With HSE06@PBE, we obtain for a (11-20) film of GaAlN2 (about 8 Å thick) a calculated lowest direct band-gap energy E_dir of 3.284 eV.

With HSE06@PBE, we obtain for HfO2(001) (Pbca, #61) (film thickness 5.1 Å) a calculated lowest direct band-gap energy E_dir of 4.888 eV. In the lab, bulk HfO2 (monoclinic, P21/c) shows a smallest direct gap of 5.61 eV (powder, 300 K, diffuse reflectance).

Calculations on LuNaSSe(110) (I41md, #109) (film thickness 11.9 Å) with HSE06@PBE yield a calculated lowest direct band-gap energy E_dir of 3.196 eV.

With DFT (PBEsol), we obtain for the (110) surface of SiGeO4 (I41md) (6.5 Å film) a calculated lowest direct band-gap energy E_dir of 2.999 eV.

With HSE06@PBE, we obtain for InGaAlP3 (Cm, #8) a calculated lowest direct band-gap energy E_dir of 2.251 eV.

With HSE06@PBE, we obtain for β-Ga2O3(100) (C2/m, #12) (film thickness 17.7 Å) a calculated lowest direct band-gap energy E_dir of 4.208 eV. Experimentally, bulk Ga2O3 (β, C2/m) has a smallest direct gap of 4.9 eV (ARPES).

Calculations on a (11-20) thin film of CaAl2Si2 (thickness ≈ 8 Å) with WC yield a calculated lowest direct band-gap energy E_dir of 0.814 eV.

With r2SCAN meta-GGA, we obtain for CsKF2 (P4/mmm, #123) a calculated lowest direct band-gap energy E_dir of 5.884 eV.

With HSE03, we obtain for the (11-20) surface of GaAlNP (P3m1) (8.7 Å film) a calculated lowest direct band-gap energy E_dir of 1.350 eV.

With HSE06@PBE, we obtain for NaSi2N3 (Cmc21) a calculated lowest direct band-gap energy E_dir of 5.787 eV.

With r2SCAN+D3(BJ), we obtain for a 2D sheet of β-InSe (1 layer thick) a calculated lowest direct band-gap energy E_dir of 2.069 eV. Measurements on InSe (P63/mmc) find a band gap of 1.34 eV (as the energy of the lowest free exciton, at 17 K, by optical absorption, on a single crystal).

With HSE06@PBE, we obtain for rock-salt ZnO(001) (film thickness 4.3 Å) a calculated lowest direct band-gap energy E_dir of 3.772 eV. When bulk ZnO (P63mc) is measured, the band gap is 3.37 eV (powder, 10 K, photoluminescence).

Calculations on YSc2N3 (C2/m) with DFT (PBE) (remark: doubtful: the gap is so narrow that the bands may be crossed or inverted) yield a calculated lowest direct band-gap energy E_dir of 0.753 eV.

With DFT-LDA, we obtain for In2PAs(11-20) (R3m, #160) (film thickness 8.5 Å) a calculated lowest direct band-gap energy E_dir of 1.122 eV.

Calculations on InGaSb2(11-20) (P3m1, #156) (film thickness 9.1 Å) with SCAN yield a calculated lowest direct band-gap energy E_dir of 1.025 eV. In the lab, bulk Ga0.5In0.5Sb (alloy, F-43m) shows a band gap of 0.43 eV.

With HSE06@PBE, we obtain for gamma-SnF2 (P41212) a calculated lowest direct band-gap energy E_dir of 4.834 eV.